{"formula": "anatase-type zirconium dioxide", "xc": "DFT-PBE", "volume [Å³/atom]": 14.6, "experiment": "ZrO2 (P21/c): volume 11.73 Å³/atom (298 K, diffraction)"}
{"formula": "trigonal ordered WS₀.₇₅Se₁.₂₅", "sg": "No. 156", "xc": "rev-vdW-DF2", "volume [Å³/atom]": 19.6}
{"formula": "Hf3VS8", "sg": "P-3m1", "case": "+2% biaxial strain in the (0001) plane, other dimensions held", "xc": "HSE03", "largest spin moment on one atom [μB]": 1.160}
{"formula": "tetragonal MgAg₂SiTe₄", "sg": "No. 82", "xc": "DFT (LDA)", "mean electron mass [m_e]": 0.09}
{"formula": "CsCNO", "sg": "Pnma", "xc": "HSE06@PBE", "calculated band gap [eV]": 5.88}
{"formula": "monoclinic MnFe₅Sn₂Ge₂", "sg": "No. 8", "case": "+1% uniaxial strain parallel to [100]", "xc": "PBE+rVV10L", "calculated band gap [eV]": 0.00}
{"formula": "monoclinic La₄C₂N₅", "sg": "No. 12", "xc": "DFT-PBE", "energy of formation [eV/atom]": -1.00}
{"formula": "Ta3VSe8", "case": "sheet", "xc": "DFT-PBE", "work function [eV]": 4.77}